(110)-oriented NiCdBi surface [F-43m, no. 216], spin-unpolarized by RPBE → workfunction 4.1 eV
K2TiS3 [C2/c, no. 15] by HSE06 → computed smallest valence-to-conduction band separation at the same k-point 2.16 eV
Li2Ga7 [C2/m, no. 12] by r²SCAN+rVV10 → E_f -0.2 eV per atom
BiAl53N54 [R3, no. 146] by r²SCAN → mean atomic volume 11 Å3/atom
Bi7CuV8O32 [P1, no. 1] by r²SCAN → ρ 6.39 g cm⁻³, signed distance to the hull of all other phases (positive above) 47 meV per atom, atomisation energy per atom 5.11 eV per atom
(101)-oriented HoPd2Si surface [Pnma, no. 62] by BEEF-vdW, on RPBE's structures → H adsorption energy (BEEF-vdW) -0.47 eV, O adsorption energy (BEEF-vdW) -1.71 eV, BEEF-vdW adsorption energy of H relative to that of O 1.24 eV
Ti3SiO [Cmcm, no. 63] by r²SCAN → E_f -1.6 eV per atom
(210)-oriented Ta2Ge surface [Pnma, no. 62] by r²SCAN → surface energy 2.1 J m⁻²
(111)-oriented Sc6Ga2O surface [Fm-3m, no. 225] by r²SCAN+rVV10 → surface energy 1.4 J m⁻²
NaLaFeH6 [F-43m, no. 216] by r²SCAN → ρ 4.16 g cm⁻³, signed distance to the hull of all other phases (positive above) -96 meV per atom, atomisation energy per atom 3.13 eV per atom
Sc4SbTe4 [C2/m, no. 12] by r²SCAN → specific surface energy of the easiest face in its most favourable termination 0.34 J m⁻², work function Φ for the most stable facet and termination 4.31 eV
cerium(III) carbodiimide [C2/m, no. 12] by r²SCAN+rVV10 → K_0 94 GPa
(31-1)-oriented Ta2CoSi2 surface [C2/m, no. 12] by r²SCAN (remark: on (31−1), with the saddle 0.57 eV below the gas) → dissociative adsorption barrier of gas-phase H2O (r2SCAN) 0.00 eV
strontium monoaluminate [R-3m, no. 166] by an estimate of Ce³⁺'s light (r²SCAN+U ΔSCF and a learned potential's force constants, scaled to measurement) → estimated E_em (Ce³⁺, 5d→4f) 1.88 eV
YTa2N4 [Cmcm], neutral N vacancy by r²SCAN → formation energy of a vacancy of the most electronegative species 3.28 eV, net moment change per monovacancy (ΔM_vac) 0.00 μB
BaCaSi [Pnma, no. 62], temperature: 300, carriers: electrons, doping: 19 by r²SCAN → ratio of the maximum n-type power factor along the best axis to the worst-axis power factor at the same carrier concentration (AMSET, 300 K) 2.9, peak n-type ZT at 300 K with an assumed lattice thermal conductivity 0.18, electron deformation potential 3.6 eV, AMSET input high-frequency relative permittivity 14.1, ε_s (AMSET input) 30.0